{"formula": "BeZn₃Se₂STe", "sg": "Cm, #8", "xc": "PBEsol+D3", "remark": "doubtful: it includes the strain energy of another functional's geometry", "formation energy [eV/atom]": -0.61}
{"formula": "Hf₆Al₃CN₂", "sg": "C2/m, #12", "xc": "WC", "density of states within about 0.4 eV of the Fermi level [states/eV per atom]": 0.321}
{"formula": "Ca2SCl2", "sg": "P-3m1", "xc": "PET-OMat-S+D3(BJ) (machine-learned potential)", "formation energy [eV/atom]": -2.55}
{"formula": "Cs₂HfF₆", "sg": "Fm3̄m, #225", "xc": "HSE06 hybrid DFT", "formation energy [eV/atom]": -3.60}
{"formula": "Zr3TiN2", "sg": "Amm2", "xc": "r2SCAN meta-GGA", "resistivity at 300 K [μΩ cm]": 35.7}
{"formula": "Sc₂Zr₂BiSb", "sg": "I4mm, #107", "case": "same cell size and shape as Sc₂Ti₂BiSb", "xc": "PET-OMat-S (machine-learned potential)", "lowest optical phonon at the zone centre (negative if imaginary) [cm⁻¹]": 78.88}
{"formula": "CaLa₂Zn", "sg": "P4/mmm, #123", "xc": "r2SCAN meta-GGA", "lowest optical phonon at the zone centre (negative if imaginary) [cm⁻¹]": 67.97}
{"formula": "ZnCdGa₄O₈", "sg": "C2/m, #12", "xc": "DFT (PBEsol)", "shear modulus (Hill average) [GPa]": 71.69, "Young's modulus (Hill average) [GPa]": 190.3, "highest zone-centre vibration of the computed cell [cm⁻¹]": 675.6, "energy of mixing from ZnGa2O4 and CdGa2O4 in the Imma structure [meV/atom]": 11.06, "Poisson's ratio (Hill average)": 0.327, "longitudinal speed of sound in a polycrystal [km/s]": 6.610}
{"formula": "Hf₂RhAu₃", "sg": "P4mm, #99", "case": "ε_[110] = -1%, uniaxial", "xc": "DFT-LDA", "volume [Å³/atom]": 16.9}
{"formula": "GeTe3", "sg": "P4/mmm", "xc": "r2SCAN meta-GGA", "remark": "without LO-TO splitting", "highest zone-center phonon [cm-1]": 158}
{"formula": "MgAs₄", "sg": "P2₁/c, #14", "lab value": "MgAs4 (P41212): volume = 22.91 Å³/atom (diffraction)", "xc": "DFT (PBEsol)", "volume [Å³/atom]": 23.0}
{"formula": "GeSi₅C₆", "sg": "Pmm2, #25", "xc": "r2SCAN meta-GGA", "shear modulus (Hill average) [GPa]": 196.1, "Young's modulus (Hill average) [GPa]": 453.9, "Poisson's ratio (Hill average)": 0.157, "Vickers hardness (empirical estimate) [GPa]": 29.61, "longitudinal speed of sound in a polycrystal [km/s]": 11.37}
{"formula": "Hf₃TiIn", "sg": "Imm2, #44", "case": "ε_[100] = +2%, uniaxial", "xc": "DFT (PBEsol)", "lowest optical phonon at the zone centre (negative if imaginary) [cm⁻¹]": 52.69}
{"formula": "In₅Sb₃Se₃", "sg": "Pmm2, #25", "xc": "r2SCAN meta-GGA", "formation energy [eV/atom]": -0.41}
{"formula": "LaGe₅", "sg": "Immm, #71", "xc": "r²SCAN+rVV10", "volume [Å³/atom]": 20.9}
{"formula": "V₆Mo₃Ti₂Cr", "sg": "Immm, #71", "xc": "DFT-LDA", "density of states within about 0.4 eV of the Fermi level [states/eV per atom]": 1.361}